Computed values

Crystal  Space group  System  Functional  Remark  Result  observed
K₃Cu₃P₂  R3̄m  -  WC  -  volume 22.1 Å³/atom  volume 23.53 Å³/atom (diffraction)
CuPSe  Pnma  -  PET-OMAD-S (machine-learned potential)  -  bulk modulus 79 GPa  -
NaLi₃B₂F₁₀  C2/m  -  GGA-PBEsol  -  shear modulus (Hill average) 18.09 GPa; Young's modulus (Hill average) 45.21 GPa; highest zone-centre vibration of the computed cell 1075 cm⁻¹; Poisson's ratio (Hill average) 0.249; longitudinal speed of sound in a polycrystal 4.737 km/s; transverse speed of sound in a polycrystal 2.737 km/s  -
Cs₄Cu₃Ag  Pmm2  biaxially strained by +2% in the (001) plane  vdW-DF-cx  -  mean in-plane stress, positive in tension 0.418 GPa  -
TlPd5As  P4/mmm  on the lattice of CdPd5As  GGA-PBEsol  -  lowest optical phonon at the zone centre (negative if imaginary) 88.55 cm⁻¹  -
Cu2ZnAsS4  I-42m  -  GGA-PBEsol  doubtful  resistivity at 300 K 153.4 μΩ cm  -
GeSnO₃  R3̄  -  HSE  -  computed smallest direct gap 3.767 eV  -
MgSc2O4  Fd-3m  -  HSE06+BSE  -  binding energy of the lowest direct exciton 0.651 eV; refractive index at 589 nm with excitons 2.023  -
MgZn₂Ir  Fm3̄m  -  optB88-vdW  -  density of states within about 0.2 eV of the Fermi level 0.375 states/eV per atom; mean Fermi velocity 8.304 10⁵ m/s  -
LuZrTaO₆  P4₂nm  -  SevenNet-l3i5 (machine-learned potential)  without LO-TO splitting  highest zone-center phonon 781 cm-1  -
Li₃NbS₃Te  R3m  biaxially strained by +2% in the (0001) plane  GGA-PBEsol  -  static dielectric constant 4.6  -
ilmenite TiFeO3  R-3  -  r²SCAN  -  magnetic moment 0.80 μB/atom  -
Ge₅Si₃  Pm  biaxially strained by +3.6% in the (001) plane  GGA-PBEsol  -  volume 22.8 Å³/atom  -
CaCrOS  Cmc2₁  -  GGA-PBEsol  -  lattice constant a 3.683 Å; lattice constant b 6.358 Å; lattice constant c 11.15 Å; density 3.563 g/cm³; mean distance to the nearest neighbour 2.071 Å  -
RuW₃CN₃  P6̄m2  using the NbW₃CN₃ cell parameters  r²SCAN  -  mean distance to the nearest neighbour 2.181 Å; mean distance from the Ru site to its 6 nearest neighbours 2.257 Å  -
BaCaCu  P4/nmm  -  HSEsol+SOC  -  density of states within about 0.2 eV of the Fermi level 0.730 states/eV per atom  -
CaIr₂SiSn  I4mm  -  HSE  -  lowest optical phonon at the zone centre (negative if imaginary) 123.9 cm⁻¹  -
double perovskite LiLa₂RuO₆  -  -  HISS  not the ground state  magnetic moment 0.30 μB/atom  -
YCuOTe  P4/nmm  -  SevenNet-0 (machine-learned potential)  without LO-TO splitting  highest zone-center phonon 459 cm-1  -
Rb₂Li₃I₅  C2/m  -  r²SCAN  -  volume 36.9 Å³/atom  -
Fr₂ZnH₄  I4/mmm  -  r²SCAN  -  lowest optical phonon at the zone centre (negative if imaginary) -535.9 cm⁻¹; mean electronic relative permittivity 4.489; long-wavelength refractive index (mean over directions) 2.119  -
KNa₄I₅  R3̄m  -  r²SCAN  -  lowest optical phonon at the zone centre (negative if imaginary) 29.37 cm⁻¹  -
ZrPd₃Au₂  Cmmm  biaxially strained by +1% in the (001) plane  HSE  without LO-TO splitting  highest zone-center phonon 191 cm-1  -
Sr₂Ag  Pnnm  P = 2 GPa  DFT-LDA  -  density of states within about 0.2 eV of the Fermi level 0.694 states/eV per atom  -